Relaxed structures from a DFT study of Bi on S's site in MoS2 (R3m)

They can include metastable forms and reference structures, such as a clean host or a free molecule. Learned potentials proposed many of the starting structures, and made any amorphous part.

A periodic cell (BiMo16S31, charge +1, net moment 2 μB), relaxed in HSE06:
48
Lattice="6.3508 -3.6667 -6.1949 0 7.3333 -6.1949 6.3508 3.6667 6.1949" pbc="T T T"
S 6.353 3.667 -7.773
S 6.352 -1.838 -7.734
S 11.116 6.419 -7.736
Mo 6.354 1.817 -6.274
Mo 4.763 4.588 -6.273
Mo 7.943 4.587 -6.271
Mo 4.769 -0.919 -6.2
Mo 3.205 1.849 -6.211
Mo 9.503 1.848 -6.208
Mo 3.18 7.328 -6.2
Mo 6.353 7.307 -6.202
Mo 9.526 7.328 -6.2
S 6.353 -1.839 -4.665
S 4.785 0.946 -4.683
S 7.922 0.945 -4.682
S 3.205 3.671 -4.682
S 9.501 3.67 -4.681
S 1.589 6.409 -4.669
S 4.782 6.388 -4.678
S 7.924 6.387 -4.677
S 11.116 6.409 -4.668
Bi 6.352 3.673 -4.015
S 4.756 -0.902 -1.571
S 7.948 -0.902 -1.571
S 1.595 4.562 -1.576
S 11.111 4.562 -1.577
S 3.187 7.331 -1.579
S 6.352 7.335 -1.551
S 9.518 7.333 -1.58
S 1.588 -0.913 -1.542
S 3.171 1.83 -1.536
S 6.352 1.818 -1.504
S 9.533 1.83 -1.536
S 4.742 4.588 -1.515
S 7.961 4.587 -1.517
Mo 1.587 2.748 -0.004
Mo 4.758 2.748 0.006
Mo 7.949 2.748 0.005
Mo 6.353 5.509 -0.004
Mo 4.765 8.246 -0.017
Mo 7.942 8.246 -0.018
Mo 6.353 10.996 -0.004
S 3.174 1.83 1.536
S 6.353 1.822 1.531
S 9.532 1.83 1.536
S 4.754 4.598 1.527
S 7.954 4.598 1.525
S 6.353 7.337 1.526

A periodic cell (BiMo16S31, net moment 1 μB), relaxed in HSE06:
48
Lattice="6.3508 -3.6667 -6.1949 0 7.3333 -6.1949 6.3508 3.6667 6.1949" pbc="T T T"
S 6.352 -1.828 -7.741
S 6.352 3.674 -7.719
Mo 6.356 1.807 -6.268
Mo 9.528 1.849 -6.204
Mo 3.18 1.851 -6.204
Mo 4.717 4.573 -6.231
Mo 7.989 4.568 -6.233
Mo 6.352 7.317 -6.184
S 6.353 -1.832 -4.676
S 4.776 0.943 -4.687
S 7.933 0.941 -4.686
S 3.156 3.67 -4.669
S 9.549 3.668 -4.669
S 1.583 6.413 -4.68
S 4.761 6.395 -4.666
S 7.943 6.391 -4.668
S 11.122 6.412 -4.68
Bi 6.35 3.696 -4.097
S 1.59 -0.911 -1.552
S 11.114 -0.911 -1.552
S 1.603 4.573 -1.572
S 11.103 4.574 -1.571
S 3.197 7.32 -1.572
S 6.352 7.329 -1.564
S 9.508 7.321 -1.571
S 4.769 -0.909 -1.547
S 7.935 -0.911 -1.546
S 3.178 1.831 -1.543
S 6.353 1.811 -1.511
S 9.527 1.83 -1.542
S 4.747 4.584 -1.524
S 7.959 4.584 -1.524
Mo 3.177 -0.002 -0.011
Mo 9.529 -0.003 -0.009
Mo 4.763 2.746 0
Mo 7.944 2.746 0.001
Mo 1.593 2.751 -0.012
Mo 11.114 2.752 -0.011
Mo 6.353 5.503 -0.013
Mo 4.776 8.245 -0.028
Mo 7.93 8.246 -0.029
S 3.174 1.831 1.53
S 6.353 1.83 1.536
S 9.532 1.831 1.531
S 4.764 4.59 1.527
S 7.943 4.591 1.526
S 6.353 7.336 1.518
Mo 6.353 3.668 6.179

A periodic cell (BiMo16S31, charge -1), relaxed in HSE06 with forces of up to 0.14 eV/Å left:
48
Lattice="6.3508 -3.6667 -6.1949 0 7.3333 -6.1949 6.3508 3.6667 6.1949" pbc="T T T"
S 6.353 3.668 -7.676
Mo 3.18 1.829 -6.191
Mo 6.353 1.778 -6.221
Mo 4.72 4.611 -6.219
Mo 7.986 4.611 -6.219
S 6.353 -1.84 -4.687
S 4.764 0.897 -4.668
S 7.942 0.898 -4.668
S 3.166 3.674 -4.668
S 9.539 3.673 -4.668
S 1.586 6.416 -4.687
S 4.753 6.428 -4.666
S 7.952 6.428 -4.666
S 11.119 6.416 -4.686
Bi 6.352 3.663 -4.166
S 4.774 -0.898 -1.552
S 7.931 -0.898 -1.552
S 3.185 1.837 -1.557
S 9.519 1.837 -1.557
S 1.608 4.579 -1.555
S 11.097 4.579 -1.555
S 6.352 7.329 -1.557
S 6.353 1.816 -1.53
S 4.749 4.592 -1.529
S 7.957 4.592 -1.53
S 3.187 7.316 -1.549
S 9.517 7.316 -1.55
Mo 3.177 0.007 -0.022
Mo 6.353 0.004 0.006
Mo 9.529 0.007 -0.022
Mo 1.597 2.742 -0.023
Mo 4.767 2.749 -0.01
Mo 7.939 2.749 -0.01
Mo 11.11 2.742 -0.023
Mo 3.178 5.495 0.005
Mo 6.353 5.499 -0.012
Mo 4.773 8.244 -0.024
Mo 7.933 8.245 -0.024
S 3.177 1.831 1.521
S 6.353 1.839 1.532
S 9.529 1.831 1.521
S 4.771 4.581 1.53
S 7.936 4.582 1.529
S 6.353 7.333 1.52
S 4.761 2.748 4.639
S 7.943 2.748 4.639
S 6.353 5.501 4.638
Mo 6.353 3.664 6.167

A periodic cell (BiMo16S31, charge +3), relaxed in HSE06 with forces of up to 0.13 eV/Å left:
48
Lattice="6.3508 -3.6667 -6.1949 0 7.3333 -6.1949 6.3508 3.6667 6.1949" pbc="T T T"
Mo 6.351 3.655 -12.367
S 6.353 3.653 -7.869
S 6.352 -1.847 -7.712
S 1.581 6.423 -7.722
S 11.117 6.421 -7.719
Mo 6.359 1.835 -6.328
Mo 4.817 4.578 -6.332
Mo 7.881 4.567 -6.324
Mo 4.776 -0.918 -6.176
Mo 7.931 -0.918 -6.175
Mo 3.232 1.87 -6.234
Mo 9.481 1.866 -6.227
Mo 1.603 4.577 -6.208
Mo 11.103 4.577 -6.203
Mo 3.183 7.317 -6.182
Mo 6.354 7.28 -6.217
Mo 9.521 7.315 -6.179
S 4.813 1.008 -4.708
S 7.899 1.002 -4.704
S 3.261 3.672 -4.707
S 9.451 3.666 -4.699
S 4.819 6.348 -4.697
S 7.882 6.347 -4.691
S 1.595 6.4 -4.656
S 11.109 6.401 -4.651
S 6.352 -1.839 -4.647
Bi 6.359 3.743 -3.856
S 4.733 -0.904 -1.592
S 7.968 -0.909 -1.587
S 1.588 4.534 -1.592
S 11.122 4.535 -1.594
S 3.176 7.344 -1.6
S 9.525 7.347 -1.609
S 3.16 1.823 -1.514
S 6.352 1.823 -1.482
S 9.546 1.821 -1.511
S 4.735 4.579 -1.5
S 7.966 4.579 -1.503
S 6.351 7.342 -1.543
Mo 4.753 2.746 0.024
Mo 7.953 2.746 0.023
Mo 6.353 5.514 0.002
S 6.353 1.805 1.532
S 4.736 4.615 1.524
S 7.976 4.618 1.519
S 6.354 7.339 1.53
S 3.175 1.829 1.55
S 9.531 1.831 1.552

A periodic cell (BiMo16S31, charge +2, net moment 1 μB), relaxed in HSE06:
48
Lattice="6.3508 -3.6667 -6.1949 0 7.3333 -6.1949 6.3508 3.6667 6.1949" pbc="T T T"
Mo 6.353 3.662 -12.373
S 6.352 3.668 -7.798
S 6.352 -1.837 -7.713
S 1.586 6.426 -7.726
S 11.117 6.425 -7.724
Mo 6.357 1.835 -6.302
Mo 4.759 4.562 -6.282
Mo 7.946 4.556 -6.281
Mo 4.772 -0.915 -6.176
Mo 7.934 -0.915 -6.177
Mo 3.21 1.867 -6.217
Mo 9.499 1.866 -6.215
Mo 3.179 7.322 -6.182
Mo 6.352 7.296 -6.192
Mo 9.526 7.321 -6.179
S 4.796 0.993 -4.695
S 7.914 0.989 -4.693
S 3.2 3.671 -4.68
S 9.506 3.668 -4.679
S 1.59 6.402 -4.66
S 4.797 6.356 -4.676
S 7.904 6.352 -4.677
S 11.116 6.402 -4.658
S 6.353 -1.835 -4.649
Bi 6.351 3.713 -3.951
S 4.752 -0.905 -1.562
S 7.953 -0.908 -1.559
S 1.59 4.549 -1.577
S 11.117 4.55 -1.576
S 3.19 7.333 -1.595
S 6.352 7.335 -1.553
S 9.515 7.334 -1.596
S 3.163 1.825 -1.515
S 6.353 1.82 -1.483
S 9.542 1.824 -1.513
S 4.737 4.58 -1.505
S 7.966 4.579 -1.506
Mo 4.757 2.745 0.022
Mo 7.949 2.745 0.023
Mo 6.353 5.51 -0.003
Mo 4.766 8.242 -0.018
Mo 7.941 8.243 -0.02
S 6.353 1.82 1.542
S 4.746 4.609 1.528
S 7.961 4.611 1.526
S 6.354 7.338 1.526
S 3.176 1.831 1.551
S 9.53 1.831 1.553

A periodic cell (BiMo16S31, charge +1, net moment 2 μB), relaxed in DD-RSH-CAM:
48
Lattice="6.3508 -3.6667 -6.1949 0 7.3333 -6.1949 6.3508 3.6667 6.1949" pbc="T T T"
S 6.353 3.665 -7.773
S 6.353 -1.838 -7.733
S 11.116 6.42 -7.736
Mo 6.354 1.815 -6.276
Mo 4.764 4.589 -6.274
Mo 7.942 4.588 -6.273
Mo 4.768 -0.919 -6.2
Mo 3.206 1.849 -6.21
Mo 9.502 1.848 -6.208
Mo 6.353 7.307 -6.2
Mo 9.526 7.329 -6.2
S 6.353 -1.839 -4.666
S 4.785 0.946 -4.684
S 7.922 0.945 -4.683
S 3.204 3.672 -4.684
S 9.501 3.671 -4.682
S 1.589 6.408 -4.67
S 4.781 6.388 -4.679
S 7.924 6.388 -4.678
S 11.116 6.409 -4.669
Bi 6.352 3.673 -4.01
S 4.756 -0.9 -1.571
S 7.948 -0.901 -1.571
S 1.596 4.561 -1.576
S 11.11 4.561 -1.577
S 3.186 7.331 -1.579
S 6.352 7.335 -1.552
S 9.519 7.332 -1.581
S 1.588 -0.913 -1.541
S 3.171 1.83 -1.536
S 6.352 1.818 -1.501
S 9.533 1.83 -1.536
S 4.741 4.588 -1.514
S 7.962 4.587 -1.515
Mo 3.18 -0.004 -0.006
Mo 1.587 2.747 -0.004
Mo 4.758 2.748 0.007
Mo 7.949 2.748 0.006
Mo 6.353 5.509 -0.004
Mo 4.765 8.245 -0.018
Mo 7.942 8.245 -0.019
Mo 6.353 10.995 -0.004
S 3.174 1.83 1.536
S 6.353 1.823 1.532
S 9.532 1.83 1.536
S 4.754 4.598 1.527
S 7.954 4.599 1.525
S 6.353 7.337 1.525

A periodic cell (BiMo16S31, net moment 1 μB), relaxed in DD-RSH-CAM:
48
Lattice="6.3508 -3.6667 -6.1949 0 7.3333 -6.1949 6.3508 3.6667 6.1949" pbc="T T T"
S 6.352 -1.828 -7.741
S 6.352 3.673 -7.716
Mo 6.356 1.804 -6.269
Mo 9.527 1.85 -6.204
Mo 3.181 1.852 -6.204
Mo 4.716 4.575 -6.233
Mo 7.99 4.571 -6.235
Mo 6.352 7.317 -6.183
S 6.353 -1.833 -4.677
S 4.775 0.942 -4.688
S 7.933 0.94 -4.687
S 3.157 3.671 -4.67
S 9.548 3.669 -4.67
S 1.584 6.412 -4.682
S 4.761 6.395 -4.667
S 7.942 6.392 -4.668
S 11.122 6.412 -4.681
Bi 6.35 3.693 -4.088
S 1.59 -0.911 -1.552
S 11.114 -0.911 -1.551
S 1.604 4.572 -1.572
S 11.102 4.574 -1.572
S 3.197 7.32 -1.572
S 6.352 7.329 -1.564
S 9.509 7.321 -1.572
S 4.769 -0.908 -1.547
S 7.935 -0.909 -1.546
S 3.178 1.831 -1.543
S 6.353 1.811 -1.508
S 9.527 1.831 -1.541
S 4.746 4.584 -1.522
S 7.96 4.584 -1.522
Mo 3.177 -0.001 -0.011
Mo 9.528 -0.002 -0.01
Mo 4.763 2.746 0.001
Mo 7.944 2.746 0.001
Mo 1.593 2.751 -0.012
Mo 11.114 2.751 -0.011
Mo 6.353 5.504 -0.013
Mo 4.776 8.245 -0.03
Mo 7.93 8.245 -0.03
S 3.174 1.831 1.53
S 6.353 1.831 1.537
S 9.532 1.831 1.53
S 4.764 4.591 1.527
S 7.943 4.592 1.526
S 6.353 7.336 1.516
Mo 6.353 3.668 6.178

A periodic cell (BiMo16S31, charge -1), relaxed in DD-RSH-CAM with forces of up to 0.14 eV/Å left:
48
Lattice="6.3508 -3.6667 -6.1949 0 7.3333 -6.1949 6.3508 3.6667 6.1949" pbc="T T T"
S 6.353 3.667 -7.672
Mo 3.18 1.829 -6.189
Mo 6.352 1.78 -6.221
Mo 4.723 4.609 -6.219
Mo 7.983 4.609 -6.218
S 6.353 -1.84 -4.688
S 4.765 0.9 -4.668
S 7.941 0.901 -4.669
S 3.169 3.674 -4.668
S 9.536 3.673 -4.668
S 1.588 6.415 -4.689
S 4.755 6.426 -4.668
S 7.951 6.426 -4.667
S 11.118 6.415 -4.688
Bi 6.352 3.662 -4.133
S 4.775 -0.899 -1.551
S 7.93 -0.899 -1.55
S 3.187 1.839 -1.559
S 9.518 1.838 -1.558
S 1.606 4.58 -1.553
S 11.098 4.58 -1.554
S 6.352 7.328 -1.559
S 6.353 1.816 -1.533
S 4.748 4.593 -1.531
S 7.957 4.593 -1.531
S 3.185 7.315 -1.547
S 9.519 7.315 -1.548
Mo 3.179 0.008 -0.024
Mo 6.353 0.006 0.008
Mo 9.527 0.008 -0.023
Mo 1.597 2.743 -0.024
Mo 11.11 2.743 -0.024
Mo 4.769 2.75 -0.013
Mo 7.938 2.75 -0.013
Mo 3.178 5.494 0.007
Mo 6.353 5.498 -0.015
Mo 4.773 8.243 -0.025
Mo 7.933 8.243 -0.026
S 3.178 1.832 1.518
S 6.353 1.841 1.532
S 9.528 1.832 1.519
S 4.772 4.581 1.529
S 7.935 4.581 1.529
S 6.353 7.332 1.518
S 4.76 2.748 4.638
S 7.944 2.748 4.637
S 6.352 5.501 4.637
Mo 6.353 3.662 6.165

A periodic cell (BiMo16S31, charge +3), relaxed in DD-RSH-CAM with forces of up to 0.11 eV/Å left:
48
Lattice="6.3508 -3.6667 -6.1949 0 7.3333 -6.1949 6.3508 3.6667 6.1949" pbc="T T T"
Mo 6.351 3.655 -12.367
S 6.352 3.652 -7.867
S 6.352 -1.847 -7.711
S 1.581 6.423 -7.721
S 11.117 6.422 -7.719
Mo 6.359 1.833 -6.326
Mo 4.818 4.579 -6.332
Mo 7.88 4.568 -6.325
Mo 4.776 -0.919 -6.175
Mo 7.932 -0.92 -6.175
Mo 3.233 1.87 -6.233
Mo 9.48 1.865 -6.226
Mo 1.603 4.577 -6.21
Mo 3.182 7.318 -6.182
Mo 6.353 7.28 -6.215
Mo 9.522 7.316 -6.179
S 4.812 1.006 -4.709
S 7.9 1 -4.705
S 3.259 3.672 -4.709
S 9.452 3.666 -4.701
S 7.883 6.349 -4.692
S 1.595 6.4 -4.658
S 4.817 6.35 -4.698
S 11.109 6.401 -4.652
S 6.352 -1.839 -4.648
Bi 6.359 3.742 -3.859
S 4.733 -0.903 -1.592
S 7.967 -0.908 -1.586
S 1.588 4.533 -1.592
S 11.123 4.534 -1.593
S 3.175 7.343 -1.6
S 9.526 7.346 -1.608
S 3.16 1.823 -1.514
S 6.351 1.823 -1.48
S 9.546 1.821 -1.511
S 4.734 4.579 -1.499
S 7.968 4.579 -1.502
S 6.351 7.342 -1.543
Mo 4.753 2.746 0.025
Mo 7.953 2.746 0.024
Mo 6.353 5.513 0.002
Mo 4.752 8.244 -0.01
S 3.175 1.829 1.55
S 6.353 1.806 1.533
S 4.736 4.616 1.524
S 7.976 4.619 1.519
S 6.354 7.339 1.528
S 9.53 1.831 1.552

A periodic cell (BiMo16S31, charge +2, net moment 1 μB), relaxed in DD-RSH-CAM:
48
Lattice="6.3508 -3.6667 -6.1949 0 7.3333 -6.1949 6.3508 3.6667 6.1949" pbc="T T T"
Mo 6.353 3.661 -12.373
S 6.352 3.667 -7.796
S 6.352 -1.838 -7.713
S 1.586 6.426 -7.725
S 11.117 6.425 -7.723
Mo 6.357 1.832 -6.301
Mo 4.76 4.565 -6.284
Mo 7.945 4.559 -6.283
Mo 4.772 -0.917 -6.175
Mo 7.934 -0.917 -6.176
Mo 3.211 1.867 -6.216
Mo 9.499 1.865 -6.214
Mo 3.179 7.323 -6.183
Mo 6.352 7.297 -6.19
Mo 9.526 7.322 -6.18
S 4.796 0.991 -4.696
S 7.914 0.987 -4.694
S 3.2 3.671 -4.682
S 9.505 3.668 -4.68
S 1.59 6.402 -4.662
S 4.797 6.358 -4.678
S 7.905 6.355 -4.678
S 11.116 6.402 -4.66
S 6.353 -1.835 -4.65
Bi 6.351 3.712 -3.95
S 4.752 -0.903 -1.561
S 7.953 -0.906 -1.559
S 1.59 4.548 -1.576
S 11.117 4.549 -1.576
S 3.188 7.332 -1.594
S 6.352 7.335 -1.553
S 9.516 7.333 -1.596
S 3.164 1.826 -1.515
S 6.352 1.82 -1.481
S 9.541 1.825 -1.513
S 4.736 4.58 -1.504
S 7.967 4.578 -1.505
Mo 4.757 2.745 0.023
Mo 7.949 2.745 0.024
Mo 6.353 5.51 -0.004
Mo 4.765 8.242 -0.019
Mo 7.941 8.242 -0.021
S 6.353 1.821 1.543
S 4.747 4.61 1.528
S 7.961 4.612 1.526
S 6.354 7.338 1.524
S 3.176 1.831 1.551
S 9.529 1.831 1.553
